When intermetallic HfZrV10 [C2/m, No. 12] ((001) plane strained biaxially by +1.6%) is calculated with DFT-PBEsol (remark: without LO-TO splitting), the highest zone-center phonon frequency is 271 cm⁻¹. We ran r2SCAN+D3(BJ) on CdIn2SnO6 (cadmium indium tin oxide) [R3, No. 146] (remark: without LO-TO splitting) and found that its highest zone-center phonon frequency is 629 cm⁻¹. When Zn7Se6Te [R3m, No. 160] is calculated with DFT-r2SCAN (remark: without LO-TO splitting), the highest zone-center phonon frequency is 243 cm⁻¹. We ran DFT-r2SCAN on TeSeO6 [R-3, No. 148] (remark: without LO-TO splitting) and found that its highest zone-center phonon frequency is 794 cm⁻¹. When ZnAl2SiN4 [Pm] is calculated with DFT-PBEsol (remark: without LO-TO splitting), the highest zone-center phonon frequency is 930 cm⁻¹. When Sn3O4 [P21/c] (+1% uniaxial strain along [001]) is calculated with rVV10 (remark: without LO-TO splitting), the highest zone-center phonon frequency is 651 cm⁻¹. When Sn3O4 (monoclinic, P21/c) is measured, the highest zone-centre phonon is 700 cm⁻¹ (film, 295 K, Raman). We ran SevenNet-l3i5+D3(BJ) (machine-learned potential) on Sc3CuO6 (scandium copper oxide) [P-1, No. 2] (remark: without LO-TO splitting) and found that its highest zone-center phonon frequency is 640 cm⁻¹. We ran DFT-r2SCAN on intermetallic NbPd2 [Immm, No. 71] (at 6 GPa) (remark: without LO-TO splitting) and found that its highest zone-center phonon frequency is 206 cm⁻¹. We ran DFT-PBEsol on AlNiP (aluminum nickel phosphide) [I4/mmm, No. 139] (remark: without LO-TO splitting) and found that its highest zone-center phonon frequency is 429 cm⁻¹. When Mg2Mn2S3Se [R3m, No. 160] is calculated with DFT-r2SCAN (remark: not the ground state; without LO-TO splitting), the highest zone-center phonon frequency is 381 cm⁻¹. When Cs2MoOF5 [I4mm, No. 107] is calculated with DFT-r2SCAN (remark: without LO-TO splitting), the highest zone-center phonon frequency is 955 cm⁻¹. We ran HSE06+D3 on BeS (beryllium sulphide) [P-3m1, No. 164] (remark: without LO-TO splitting) and found that its highest zone-center phonon frequency is 611 cm⁻¹.